Task: estimate the GFN1-xTB (tight binding) result for hexagonal niobium(IV) sulfide in #187 (remark: doubtful: it relaxed to a cell whose proportions differ from the given one's by over 8%).
Answer: volume 16 Å³/atom

Q: What does rVV10 give for monoclinic Ga$_{4}$Se$_{3}$S in #6?
A: The energy relative to the Cm order with 39% unlike pairs is 0.392 meV/atom.

Task: estimate the optB88-vdW result for omega-titanium ([0001] axis strained uniaxially by +1%).
Answer: computed band gap 0.0 eV
Experiment gives unstrained Ti (P63/mmc) a band gap of 0 eV (a metal, no gap).

Q: What does r²SCAN+SOC give for cubic Cr$_{3}$Pd in #223 (using the V$_{3}$Pd cell parameters) (remark: doubtful)?
A: The density of states within about 0.2 eV of the Fermi level is 0.717 states/eV per atom.

Task: estimate the DFT (PBEsol) result for ScCr2Ge2 in I4/mmm.
Answer: volume 16 Å³/atom

Q: What does r2SCAN meta-GGA give for tetragonal Zr$_{2}$IrNi$_{3}$Si$_{4}$ in #115 (ε$_{biax}$ = -0.5% in the (001) plane)?
A: The lattice constant a is 3.826 Å, the lattice constant c is 9.512 Å, the density is 7.906 g/cm³, the mean distance to the nearest neighbour is 2.384 Å, the shortest distance from Zr to its first shell of neighbours is 2.918 Å and the longest distance from Zr to its first shell of neighbours is 3.476 Å.

Q: What does HSE06 hybrid DFT give for monoclinic FrAgSnCl$_{2}$F$_{4}$ in #5 (ε$_{biax}$ = +0.8% in the (001) plane)?
A: The longest distance from Cl to its first shell of neighbours is 2.645 Å.

Q: What does r2SCAN meta-GGA give for orthorhombic Pd$_{6}$AuAl$_{2}$ in #69?
A: The density of states within about 0.2 eV of the Fermi level is 0.359 states/eV per atom, the shear modulus (Hill average) is 44.74 GPa, the Young's modulus (Hill average) is 123.4 GPa, the Poisson's ratio (Hill average) is 0.379, the longitudinal speed of sound in a polycrystal is 4.569 km/s and the transverse speed of sound in a polycrystal is 2.014 km/s.